compound  symmetry  case  lab value  method  result
rhombohedral Ga₂(CN₂)₃  R3̄c  -  -  r2SCAN, of the electrons alone, at long wavelengths  refractive index (RI) 2.051; birefringence 0.681
trigonal Li₃BaZn₂  P3̄m1  -  -  r2SCAN  volume per atom 23.6 A^3/atom
trigonal Li₂PdZnGa₂  P3̄m1  -  -  PBEsol, quasi-harmonic to first order  α_L (directional mean, 300 K, PBEsol) 25.5 ppm/°C; mode-averaged Grüneisen parameter at 300 K calculated with the PBEsol functional 2.06; thermal pressure coefficient αK_T at 300 K (PBEsol) 5.56 MPa/K
hexagonal K₂Cu₃S₃  P6₃/mcm  -  -  r2SCAN  minimum principal-axis plasma energy ħω_p,min 0.04 eV; total solar absorptance of a smooth, flat surface 64 %; median-to-maximum ratio of the plasma frequencies along the three principal axes 1
orthorhombic Rb₂Bi₂Cl₅F₃  Amm2  -  -  r2SCAN+rVV10  lowest optical phonon frequency at Γ 25 cm-1; top of the phonon spectrum at Γ with the LO–TO correction applied 422 cm-1
trigonal Li₂CeBr₆  P3̄1m  -  -  HSE06  calculated bandgap 2.29 eV
tetragonal CaP₂O₆  P4₃2₁2  spin-unpolarized  CaP2O6 (Cc): volume 13.07 Å³/atom (296 K, diffraction)  r2SCAN  volume per atom 14.4 A^3/atom
orthorhombic Pb₂SICl  Pnma  -  -  r2SCAN+rVV10  pressure derivative of the average refractive index (dn/dP) 63.80 10⁻³ per GPa; largest stress-optical coefficient 40.34 per TPa; maximum M_2 (longitudinal acoustic mode) 266.3 10⁻¹⁵ s³/kg; maximum Brillouin figure of merit n⁷p²/(ρv) 2567.2 10⁻⁹ m² s/kg
orthorhombic ScRhH₃  Cmcm  -  -  r2SCAN  phonon-limited electrical resistivity at 300 K in the lowest-resistivity direction 2.87 μΩ cm; resistivity anisotropy ρ_max/ρ_min 79.10; phonon-limited resistivity at 77 K from the Ziman formula (r2SCAN) 0.92 μΩ cm; phonon-limited (1/ρ)(dρ/dT) at T = 300 K from r2SCAN 0.491 % per K; r2SCAN Drude scattering time τ at 300 K 39.5 fs; r2SCAN plasma frequency 3.84 eV
Ni2In-type SrH₂  -  -  SrH2 (α, PbCl2 type, Pnma): formation enthalpy -177 kJ/mol (298 K)  HSE06  heat of formation -0.55 eV/atom
rhombohedral PdTe  R3̄m  -  -  r2SCAN, from the Fermi surface  directionally averaged Drude plasma energy 6.48 eV
Tl3SeCl  R3c  -  -  r2SCAN+rVV10  net magnetic moment μ 0.00 μ_B/atom